| Crystal | Space group | Theory | Formation energy from the elements [eV/atom] | expt. |
|---|---|---|---|---|
| KNO3 | R3m | DFT-r2SCAN | -1.06 | KNO3 (Pnma): formation enthalpy = -494.5 kJ/mol (298.15 K, National Bureau of Standards evaluation of thermochemical measurements) |
| CsClF2 | R-3m, rhombohedral | DFT-HSE06 | -1.71 | - |
| LaOs2SiP | I4mm | optB86b-vdW | -0.76 | - |
| MgMn2F6 | R-3, rhombohedral | r²SCAN+U | -3.15 | - |
| Ca2Pb5Si | P4/mmm, tetragonal | DFT-PBEsol | -0.25 | - |
| lead chlorobromide (PbBrCl) | Pnma, orthorhombic | DFT-r2SCAN | -1.24 | - |
| Lu2PtH2Se | P-6m2, hexagonal | r²SCAN+D3 | -1.13 | - |
| BaAlGe | P63/mmc, hexagonal | r²SCAN+rVV10 | -0.59 | - |
| Li5Ir2AlSi2 | R-3m, rhombohedral | DFT-PBE | -0.45 | - |
| tantala (Ta2O5) | I41/amd, tetragonal | DFT-PBEsol | -2.89 | Ta2O5 (phase not stated): formation enthalpy = -3.011 eV/atom (298 K) |
| Ca3Pd4Ge4 | I-43m, cubic | DFT-r2SCAN | -0.70 | - |
| Li6SrSi4 | R-3c | DFT-r2SCAN | -0.23 | - |
| BiSbI6 | P312 | r²SCAN+D4 | -0.44 | - |
| MgGaAl | Pnma | DFT-PBE | -0.10 | - |
| Li2BaCaBi2 | P-3m1, trigonal | r²SCAN+rVV10 | -1.01 | - |
| Cs2CdZrSe4 | Fddd, orthorhombic | DFT-r2SCAN | -1.39 | - |
| HgNbO3 | P-31m | r²SCAN+D4 | -2.11 | - |
| Cs2Ge2Se5 | P-43m, cubic | r²SCAN+rVV10 | -0.80 | - |
| NbSBr | R3m | r²SCAN+D4 | -1.18 | - |
| RbAuP | P41212, tetragonal | r²SCAN+rVV10 | -0.46 | - |
| SrHg3Ge | I4mm, tetragonal | DFT-r2SCAN | -0.32 | - |
| Rb3AuPb4 | Imm2, orthorhombic | r²SCAN+rVV10 | -0.30 | - |
| rubidium hydroxide (RbOH) | Cmc21, orthorhombic | r²SCAN+rVV10 | -1.46 | RbOH (P21/m): formation enthalpy = -98.9 kcal/mol (298 K) |
| RbCd2 | Imma | DFT-r2SCAN | -0.05 | - |
| BaThSb2Se2 | Pm, monoclinic | DFT-PBEsol | -1.36 | - |
| KBiO2 | C2/c, monoclinic | DFT-HSE06 | -1.32 | - |
| beta-strontium bromide | - | DFT-r2SCAN | -2.41 | SrBr2 (P4/n): formation enthalpy = -717.6 kJ/mol, or -2.479 eV/atom (298 K) |
| AuAsI4 | C2 | DFT-r2SCAN | -0.12 | - |
| NaZnPS4 | I-4 | DFT-HSE06 | -0.73 | - |
| PHF2 | P21/m, monoclinic | r²SCAN+rVV10 | -1.54 | - |
| LiCa3AsO6 | R-3c, rhombohedral | DFT-r2SCAN | -2.64 | - |
| Lu2Pd2In | P4/mbm, tetragonal | DFT-r2SCAN | -0.91 | - |